DFT results

1. SrCaMgAsP (Cmc2_1, No. 36): DFT-HSE06 formation energy -1.21 eV per atom
2. Ag2Bi2O2SSe (P4mm, No. 99): HISS+SOC computed smallest direct gap 1.551 eV
3. NaHgSbO4 (I-4, No. 82): DFT-HSE06 (remark: doubtful: it relaxed to a cell whose proportions differ from the given one's by over 8%) lowest optical phonon at the zone centre (negative if imaginary) 31.22 cm⁻¹
4. InAl2P3 (I-4m2): PBEsol on HSE06 bands + spin-orbit coupling electron mobility at 300 K (mean over directions) 383.0 cm²/(V s), electron mobility at 300 K (in the basal plane) 330.2 cm²/(V s), electron mobility at 300 K (along c) 488.8 cm²/(V s), hole mobility at 300 K (mean over directions) 173.8 cm²/(V s), hole mobility at 300 K (in the basal plane) 178.9 cm²/(V s), hole mobility at 300 K (along c) 163.5 cm²/(V s)
5. RuIr2Cu (P4/mmm, No. 123): DFT-PBEsol density of states within about 0.2 eV of the Fermi level 0.768 states/eV per atom, mean Fermi velocity 5.021 10⁵ m/s, shear modulus (Hill average) 171.0 GPa, Young's modulus (Hill average) 431.8 GPa, elastic constant C11 612.0 GPa, elastic constant C12 130.1 GPa
6. RbIrSe2 (R3m, No. 160): DFT-PBEsol (remark: doubtful) mean electronic relative permittivity 10.54, long-wavelength refractive index (mean over directions) 3.246
7. MgCuZnCdSe4 (I-4): DFT-PBEsol volume 23.9 Å³ per atom
8. KBO2 (I-42d, No. 122): DFT-PBEsol volume 9.9 Å³ per atom [observed: KBO2 (R-3c): volume 14.37 Å³/atom (diffraction)]
9. AlBP2 (R3m, No. 160), at 4 GPa: PBE0 computed band gap 1.85 eV
10. MgHg2Te3 (Imm2, No. 44), at 4 GPa: DFT-HSE06 volume 32.0 Å³ per atom
11. Mg2HfTiN4 (P2/m, No. 10): DFT-PBEsol formation energy -1.52 eV per atom
12. Li4ZnCuAl2 (Cmmm, No. 65): DFT-HSE06 computed band gap 0.00 eV